Simulation summary

Compound  Symmetry  Case  Theory  Remark  Result  measured
Al$_4$GaAs$_5$  Imm2  -  LAK  -  calculated E$_g$^dir 2.174 eV  -
In3PSb2  I-4m2  -  r²SCAN  doubtful: the gap is so narrow that the bands may be crossed or inverted  calculated E$_g$^dir 0.049 eV  -
Ag$_2$Te$_2$S  C2/m  -  HISS+SOC  -  DOS near E$_F$ (about ±0.2 eV) 0.382 states/eV per atom  -
BaLi$_2$AlS$_4$  I222  -  HSE06  -  DOS near E$_F$ (about ±0.2 eV) 0.854 states/eV per atom  -
Si$_7$C  Pmm2  on the lattice of Ge7C  PBEsol  -  calculated E$_g$ 0.00 eV  -
ScZrPSe  R3m  -  r²SCAN  -  a-axis length 3.722 angstrom; c-axis length 19.72 angstrom; calculated density 5.184 g/cm3; average nearest-neighbor distance 2.637 angstrom  -
AlNbO$_4$  Pnc2  +2.4% uniaxial strain along [100], other dimensions held  PBEsol  without LO-TO splitting  highest-frequency Γ mode without LO–TO splitting 843 cm^-1  -
tetragonal BaO2  I4/mmm  -0.75% uniaxial strain along [110]  CHGNet 0.3.0 (machine-learned potential)  -  volume per atom 17.3 Å3/atom  unstrained BaO2 (I4/mmm): volume 16.33 Å³/atom (diffraction)
Mg3Cd3Zn2O8  P4mm  -  r²SCAN  -  a-axis length 3.158 angstrom; c-axis length 17.69 angstrom; calculated density 6.296 g/cm3; average nearest-neighbor distance 2.102 angstrom  -
RuGa$_2$  Fddd  +2% biaxial strain in the (100) plane  SCAN  doubtful: the gap is so narrow that the bands may be crossed or inverted  calculated E$_g$ 0.10 eV  unstrained RuGa2 (Fddd): band gap 0.42 eV (thermal gap)
ZrTiO$_4$  C2  -3% biaxial strain in the (001) plane  r²SCAN  -  a-axis length 5.372 angstrom; b lattice parameter 5.384 angstrom; c-axis length 5.910 angstrom; calculated density 4.437 g/cm3; average nearest-neighbor distance 1.971 angstrom; shortest center-to-vertex distance in the O coordination polyhedron 1.946 angstrom  unstrained ZrTiO4 (orthorhombic, Pbcn): density 5.06 g/cm³
chalcopyrite AgGaS2  I-42d  -  HSE06  -  volume per atom 21.8 Å3/atom  volume 21.30 Å³/atom (diffraction)
Cu$_3$Ag$_3$Al$_2$  P$\bar{6}$2m  -  r²SCAN  -  calculated E$_g$ 0.00 eV  -
Mn$_4$Al$_3$Si  P4/mmm  -  LDA  -  calculated E$_g$ 0.00 eV  -
WSTe  F$\bar{4}$3m  -  HSE12  -  calculated E$_g$ 0.00 eV  -
Y$_6$Pt$_3$Al$_2$Ga  C2  -  HSE06  -  DOS near E$_F$ (about ±0.4 eV) 0.610 states/eV per atom; E$_{mix}$ (ref. Y$_2$PtAl and Y$_2$PtGa, both Amm2) -3.284 meV atom⁻¹  -
rhombohedral Ni$_3$C  -  +2% uniaxial strain along [11-20]  r²SCAN  -  volume per atom 9.6 Å3/atom  -
AgIn$_2$  Fm$\bar{3}$m  -  HISS  -  calculated E$_g$ 0.00 eV  AgIn2 (C16, I4/mcm): band gap 0 eV (a metal, no gap)
rutile GeO$_2$  P4$_2$/mnm  -  TPSSh  -  calculated E$_g$^dir 3.029 eV  band gap 4.68 eV (rutile)
Sn$_2$Pb$_2$SeTe$_3$  R3m  -  HSE06  -  calculated E$_g$^dir 0.545 eV  -
Li$_2$CaOTe  P4/mmm  -  BLYP  -  volume per atom 18.2 Å3/atom  -
Li$_2$TiF$_6$  Fm$\bar{3}$m  -  SCAN  doubtful  directional harmonic mean hole mass ⟨1/m$_h$*⟩⁻¹ 3.064 mₑ  -
Al$_4$AsS$_3$  I4/mmm  +3.6% uniaxial strain along [001], other dimensions held  CHGNet 0.3.0 (machine-learned potential)  -  energy difference ΔE with respect to the unstrained lattice 8.285 meV atom⁻¹; applied uniaxial stress (σ > 0 for tension) 0.563 GPa  -
LiSe8  C2  -  r²SCAN  -  d$_{avg}$ (Se site to first-shell neighbours) 2.279 angstrom  -
ZrNH  F-43m  -  MN15  -  calculated E$_g$^dir 4.489 eV  -
Mg2PSb3  Cmc21  -  r²SCAN  -  electron band mass 0.43 mₑ  -
AuIn$_5$  P4/mmm  -  PET-OMAD-S (machine-learned potential)  -  ΔE$_f$ -0.04 eV atom⁻¹  -
Mg$_2$ScTaO$_6$  R3  +0.75% biaxial strain in the (0001) plane  PBEsol  -  volume per atom 11.0 Å3/atom  -
ScY$_2$N$_3$  Immm  -  PBEsol  -  volume per atom 13.3 Å3/atom  -
Nb$_3$IrPt$_2$  P4/mmm  -  WC  -  DOS near E$_F$ (about ±0.2 eV) 0.675 states/eV per atom  -
Sc$_2$Se$_3$  R$\bar{3}$c  -  HSE06  -  C$_{13}$ 52.88 GPa; C$_{33}$ 114.8 GPa; C$_{44}$ 39.51 GPa; Poisson's ratio ν$_H$ in the Hill approximation 0.303; v$_L$ (polycrystal) 5.075 km/s; transverse wave speed c$_T$ in a polycrystalline solid 2.699 km/s  -
HfZr$_4$Cu  P4/mmm  on the lattice of HfZr4Ag  PBEsol  -  wavenumber of the lowest-lying optical phonon at the Brillouin zone centre (negative if imaginary) 54.24 cm^-1  -